CaGeSeO6 in P312
functional: r²SCAN
lowest Γ-point phonon frequency excluding acoustic modes (imaginary reported as negative): 192.4 cm⁻¹
one-third of the trace of the high-frequency dielectric tensor: 3.398
direction-averaged n(0): 1.843
double refraction (ne − no): -0.174

Hg4S3Se in Pmm2
functional: GGA-PBEsol
lowest Γ-point phonon frequency excluding acoustic modes (imaginary reported as negative): 20.96 cm⁻¹
mean phonon thermal conductivity κph at a temperature of 300 K: 0.955 W/(m·K)
isotropic average of the lattice thermal conductivity tensor at 300 K in the absence of isotopic disorder: 0.957 W/(m·K)

L12 SnNi3, (001) biaxial strain, ε∥ = +3%, ε⊥ = 0
functional: GGA-PBEsol
lowest Γ-point phonon frequency excluding acoustic modes (imaginary reported as negative): 122.6 cm⁻¹

Li2O in P42/mnm, -2.4% (110) biaxial strain
functional: r²SCAN
lowest Γ-point phonon frequency excluding acoustic modes (imaginary reported as negative): 132.1 cm⁻¹
one-third of the trace of the high-frequency dielectric tensor: 2.812
direction-averaged n(0): 1.677
experiment: unstrained Li2O (Fm-3m): electronic permittivity = 2.68 (infrared reflectivity); unstrained Li2O (cubic, Fm-3m): refractive index = 1.644 (at 589 nm, 298 K)

tetragonal BaO2 in I4/mmm
functional: r²SCAN
lowest Γ-point phonon frequency excluding acoustic modes (imaginary reported as negative): 169.2 cm⁻¹

ZnY2BaSe5 in I4/mcm
functional: PET-MAD-S 1.6 (machine-learned potential)
lowest Γ-point phonon frequency excluding acoustic modes (imaginary reported as negative): 55.71 cm⁻¹

In2CdZr in P4/mmm
functional: GGA-PBEsol
lowest Γ-point phonon frequency excluding acoustic modes (imaginary reported as negative): 106.1 cm⁻¹

SiC in P3m1, -1.5% biaxial strain in the (11-20) plane
functional: HSE
lowest Γ-point phonon frequency excluding acoustic modes (imaginary reported as negative): 170.3 cm⁻¹

Mg2NH in R-3m
functional: GGA-PBEsol
lowest Γ-point phonon frequency excluding acoustic modes (imaginary reported as negative): 293.4 cm⁻¹

AgAuSn in I4mm
functional: GGA-PBEsol
lowest Γ-point phonon frequency excluding acoustic modes (imaginary reported as negative): 80.82 cm⁻¹

LiNa2BN2 in I4/mmm
functional: DFT-LDA
lowest Γ-point phonon frequency excluding acoustic modes (imaginary reported as negative): -173.4 cm⁻¹

Zr2WTiSi4 in Pm
functional: MACE-MPA-0 (machine-learned potential)
lowest Γ-point phonon frequency excluding acoustic modes (imaginary reported as negative): 93.91 cm⁻¹

AuSeCl in P-1
functional: DFT-LDA
lowest Γ-point phonon frequency excluding acoustic modes (imaginary reported as negative): 46.30 cm⁻¹

AuCuLu10 in I4/mmm, [001] axis strained uniaxially by +1.2%
functional: PET-OMAD-S (machine-learned potential)
lowest Γ-point phonon frequency excluding acoustic modes (imaginary reported as negative): 44.12 cm⁻¹

Ni2RhTi in I4/mmm, at p = 4.5 GPa
functional: GGA-PBEsol
lowest Γ-point phonon frequency excluding acoustic modes (imaginary reported as negative): 180.8 cm⁻¹

Sc2LaNC2 in P-3m1
functional: MACE-MPA-0 (machine-learned potential)
lowest Γ-point phonon frequency excluding acoustic modes (imaginary reported as negative): 63.71 cm⁻¹

2H-SnS2 in P-3m1, +1.5% shear strain between [1-100] and [0001]
functional: r2SCAN+D3(BJ)
lowest Γ-point phonon frequency excluding acoustic modes (imaginary reported as negative): 207.8 cm⁻¹
mean phonon thermal conductivity κph at a temperature of 300 K: 11.54 W/(m·K)
lattice thermal conductivity κ⊥ (normal to c) at 300 K: 16.24 W/(m·K)
isotropic average of the lattice thermal conductivity tensor at 300 K in the absence of isotopic disorder: 11.79 W/(m·K)
experiment: SnS2 (P-3m1): thermal conductivity = 3.45 W/(m K) (nanostructure, 16 nm, in the basal plane, 295 K, microfabricated thermoelectric measurement platform)

Al3NiIr2Ti3 in P-62m
functional: MACE-MPA-0 (machine-learned potential)
lowest Γ-point phonon frequency excluding acoustic modes (imaginary reported as negative): 67.60 cm⁻¹

Pd3Co2CuIn6 in R-3
functional: HSE
lowest Γ-point phonon frequency excluding acoustic modes (imaginary reported as negative): 36.94 cm⁻¹

ZnRb2O2 in Ibam
functional: SevenNet-0 (machine-learned potential)
lowest Γ-point phonon frequency excluding acoustic modes (imaginary reported as negative): 48.14 cm⁻¹

Sn2As2Te5 in P-3m1, -2% (0001) biaxial strain
functional: DFT-LDA
remark: doubtful: differences from other cells or methods may come from unequal k-meshes, smearings or other settings
lowest Γ-point phonon frequency excluding acoustic modes (imaginary reported as negative): 30.82 cm⁻¹

Pb4SSe2Te in R3m, +3% (11-20) biaxial strain
functional: GGA-PBEsol
lowest Γ-point phonon frequency excluding acoustic modes (imaginary reported as negative): 29.36 cm⁻¹

B4PAsSb2 in Amm2, +0.75% (010) biaxial strain
functional: r²SCAN
lowest Γ-point phonon frequency excluding acoustic modes (imaginary reported as negative): 100.3 cm⁻¹
mean phonon thermal conductivity κph at a temperature of 300 K: 146.5 W/(m·K)
isotropic average of the lattice thermal conductivity tensor at 300 K in the absence of isotopic disorder: 173.2 W/(m·K)

In4CsI5 in I4/m
functional: GGA-PBEsol
lowest Γ-point phonon frequency excluding acoustic modes (imaginary reported as negative): 12.23 cm⁻¹
one-third of the trace of the high-frequency dielectric tensor: 6.524
direction-averaged n(0): 2.554

CoZn3N in P4/mmm, [001] axis strained uniaxially by -2%
functional: SevenNet-0 (machine-learned potential)
lowest Γ-point phonon frequency excluding acoustic modes (imaginary reported as negative): -67.48 cm⁻¹

InPd3 in Pm-3m, ε = +2% along [001], all other strain components zero
functional: DFT-LDA
lowest Γ-point phonon frequency excluding acoustic modes (imaginary reported as negative): 118.7 cm⁻¹

C4O6 in P21/c, at 8 GPa
functional: rVV10
lowest Γ-point phonon frequency excluding acoustic modes (imaginary reported as negative): -35.74 cm⁻¹

CuTlI4 in I-4
functional: GGA-PBEsol
lowest Γ-point phonon frequency excluding acoustic modes (imaginary reported as negative): 25.63 cm⁻¹

Pd2GeO6 in C2/m
functional: rVV10
lowest Γ-point phonon frequency excluding acoustic modes (imaginary reported as negative): 123.3 cm⁻¹

Bi2PbSrCs2 in P-4m2
functional: GGA-PBEsol
lowest Γ-point phonon frequency excluding acoustic modes (imaginary reported as negative): 24.40 cm⁻¹

TiHf2SSe5 in P3m1
functional: r2SCAN+D3(BJ)
lowest Γ-point phonon frequency excluding acoustic modes (imaginary reported as negative): 18.82 cm⁻¹

PdCa2Si in Amm2
functional: PET-OMAD-S (machine-learned potential)
lowest Γ-point phonon frequency excluding acoustic modes (imaginary reported as negative): 87.04 cm⁻¹